DFT results

cadmium mercury telluride (CdHgTe2) (R3m, no. 160) by GGA-PBEsol (remark: without LO-TO splitting) -> ω_max(Γ) 144 cm^-1
L12 Ni3Pd by PET-OMat-S (machine-learned potential) (remark: without LO-TO splitting) -> ω_max(Γ) 264 cm^-1
SiGe (R-3m), +3% uniaxial strain along [11-20], other dimensions held by GGA-PBE (remark: without LO-TO splitting) -> ω_max(Γ) 454 cm^-1 [experiment: Si0.5Ge0.5 (diamond-type random alloy, Fd-3m): highest zone-centre phonon 490 cm⁻¹ (film, 300 K, Raman scattering)]
Al5P2As3 (R3m, no. 160) by GFN1-xTB (tight binding) (remark: without LO-TO splitting) -> ω_max(Γ) 428 cm^-1
fluorite-type Al2Au, +1.6% uniaxial strain along [001] by GGA-PBEsol (remark: without LO-TO splitting) -> ω_max(Γ) 273 cm^-1
SnTiSSe3, two-dimensional structure, -1% uniaxial strain along a shortest lattice vector by PET-OMAD-S (machine-learned potential) (remark: without LO-TO splitting) -> ω_max(Γ) 327 cm^-1
cobalt chloride (CoCl2), two-dimensional structure, -1.5% uniaxial strain along a shortest lattice vector by r2SCAN meta-GGA (remark: without LO-TO splitting) -> ω_max(Γ) 270 cm^-1
Ga2Tl2SSe3 (P3m1, no. 156) by PBE+D3(BJ) (remark: without LO-TO splitting) -> ω_max(Γ) 258 cm^-1
thallium telluride (Tl2Te5) (I4/m, no. 87) by GGA-PBE (remark: without LO-TO splitting) -> ω_max(Γ) 145 cm^-1
In2BN3 (Cmc21) by PET-OMat-S+D3(BJ) (machine-learned potential) (remark: without LO-TO splitting) -> ω_max(Γ) 847 cm^-1
SnGeO4 (P21/c, no. 14), -1.6% biaxial strain in the (001) plane by GGA-PBEsol (remark: without LO-TO splitting) -> ω_max(Γ) 737 cm^-1
iron tantalum selenide (FeTaSe4), two-dimensional structure by GGA-PBE (remark: without LO-TO splitting) -> ω_max(Γ) 307 cm^-1
SrCaNCl (R3m), +3.6% biaxial strain in the (0001) plane by GGA-PBE (remark: without LO-TO splitting) -> ω_max(Γ) 364 cm^-1
silver vanadium sulfide (AgVS3) (R3c, no. 161) by GGA-PBEsol (remark: without LO-TO splitting) -> ω_max(Γ) 419 cm^-1
CrBr2 (C2/m) by rVV10 (remark: not the ground state; without LO-TO splitting) -> ω_max(Γ) 256 cm^-1
AlP3N4 (Pmm2) by DFT-LDA (remark: without LO-TO splitting) -> ω_max(Γ) 950 cm^-1